{"formula": "rhombohedral GeSiC2", "sg": "R3m, No. 160", "xc": "DFT (PBEsol)", "lowest optical phonon at the zone centre (negative if imaginary) [cm⁻¹]": 202.9}
{"formula": "orthorhombic SbBN2", "sg": "Pmmn, No. 59", "xc": "rev-vdW-DF2", "volume [Å³/atom]": 11.7}
{"formula": "rhombohedral Ag3PS3", "sg": "R3c, No. 161", "xc": "PET-OMat-S (machine-learned potential)", "formation energy [eV/atom]": -0.11}
{"formula": "trigonal Al4Te2SeS", "sg": "P3m1, No. 156", "case": "under uniaxial strain of -1% in the [1-100] direction", "xc": "GLLB-SC", "calculated band gap [eV]": 1.55}
{"formula": "monoclinic ScGa2In3N6", "sg": "C2/m, No. 12", "case": "under uniaxial strain of +2% in the [001] direction", "xc": "r2SCAN meta-GGA", "longest distance from Ga to its first shell of neighbours [Å]": 2.204, "mean transverse strain [%]": -0.482}
{"formula": "cubic calcium ruthenium trioxide", "xc": "r2SCAN meta-GGA", "bulk modulus [GPa]": 194}
{"formula": "1T-hafnium diselenide", "sg": "P-3m1, No. 164", "case": "(0001) plane strained biaxially by +1%", "xc": "r2SCAN+rVV10", "hole mass (harmonic mean over directions) [m_e]": 0.562, "energy relative to the unstrained cell [meV/atom]": 2.193, "mean in-plane stress, positive in tension [GPa]": 1.439}
{"formula": "trigonal WMoS4", "sg": "P-3m1, No. 164", "xc": "CHGNet 0.3.0+D3(BJ) (machine-learned potential)", "volume [Å³/atom]": 17.6}
{"formula": "Zn2PCl", "sg": "P3m1", "case": "+3% biaxial strain in the (0001) plane, other dimensions held", "xc": "PBE+D3(BJ)", "energy relative to the unstrained cell [meV/atom]": 16.80, "mean in-plane stress, positive in tension [GPa]": 3.748}
{"formula": "orthorhombic OsSnO", "sg": "Pmn21, No. 31", "case": "(001) plane strained biaxially by +2.4%", "xc": "HSE06@PBE", "calculated band gap [eV]": 1.52}
{"formula": "monoclinic Fe3Ni3Se8", "sg": "C2/m, No. 12", "xc": "MACE-MPA-0 (machine-learned potential)", "lowest optical phonon at the zone centre (negative if imaginary) [cm⁻¹]": 49.38}
{"formula": "monoclinic La3ScO6", "sg": "Cm, No. 8", "xc": "MACE-MPA-0 (machine-learned potential)", "remark": "without LO-TO splitting", "highest zone-center phonon [cm-1]": 549}
{"formula": "tetragonal PtGe3Se3Te", "sg": "P4/mmm, No. 123", "case": "under uniaxial strain of +2% in the [110] direction", "xc": "r2SCAN meta-GGA", "volume [Å³/atom]": 21.7}
{"formula": "wurtzite boron nitride", "case": "(10-10) plane strained biaxially by +1%", "xc": "GFN1-xTB (tight binding)", "calculated smallest direct gap [eV]": 9.296, "experiment": "BN (hexagonal (h-BN), P63/mmc): smallest direct gap = 6.4 eV (film, 300 K, photocurrent spectroscopy)"}
{"formula": "orthorhombic NbSn2", "sg": "Fddd, No. 70", "case": "under uniaxial strain of +1.2% in the [001] direction", "xc": "DFT (PBEsol)", "volume [Å³/atom]": 22.1, "experiment": "unstrained NbSn2 (Fddd): volume = 22.12 Å³/atom (diffraction)"}
{"formula": "tetragonal ThSbTe", "sg": "P4/nmm, No. 129", "xc": "r2SCAN meta-GGA", "volume [Å³/atom]": 30.3}
{"formula": "GeTaVS6", "case": "isolated sheet, uniaxial ΔL/L0 = +1.5% along the in-plane direction orthogonal to a shortest lattice vector", "xc": "DFT-LDA", "calculated band gap [eV]": 0.21}
{"formula": "rhombohedral HfSiC2", "sg": "R3m, No. 160", "xc": "PET-MAD-S 1.6 (machine-learned potential)", "remark": "without LO-TO splitting", "highest zone-center phonon [cm-1]": 808}
{"formula": "orthorhombic Ru3Ir", "sg": "Pmm2, No. 25", "case": "(001) plane strained biaxially by +4.5%", "xc": "revTPSS", "remark": "doubtful", "mean Fermi velocity [10⁵ m/s]": 4.835}
{"formula": "trigonal CsRbZrF6", "sg": "P-3m1, No. 164", "case": "P-3m1-type order, 0% pairs of dissimilar atoms", "xc": "DFT (PBEsol)", "density [g/cm³]": 4.288, "mean distance to the nearest neighbour [Å]": 2.227, "lattice constant a [Å]": 6.217, "lattice constant c [Å]": 9.799}
{"formula": "cubic TiMoHf2", "sg": "Fm-3m, No. 225", "xc": "DFT (PBE)", "remark": "doubtful", "density of states within about 0.2 eV of the Fermi level [states/eV per atom]": 1.579, "mean Fermi velocity [10⁵ m/s]": 3.633, "largest spin moment on one atom [μB]": 1.047}
{"formula": "monoclinic Ga3AlAs3Sb", "sg": "Cm, No. 8", "case": "under uniaxial strain of -0.8% in the [001] direction", "xc": "DFT (PBEsol)", "hole mass (harmonic mean over directions) [m_e]": 0.092, "energy relative to the unstrained cell [meV/atom]": 0.560, "uniaxial stress, positive in tension [GPa]": -0.821}
{"formula": "rhombohedral Bi2RuFeO6", "sg": "R3, No. 146", "case": "(0001) plane strained biaxially by +1%", "xc": "DFT (PBEsol)", "strain normal to the (0001) plane [%]": -1.731}
{"formula": "orthorhombic AgPbSn", "sg": "Fmmm, No. 69", "xc": "DFT-LDA", "density of states within about 0.2 eV of the Fermi level [states/eV per atom]": 0.375}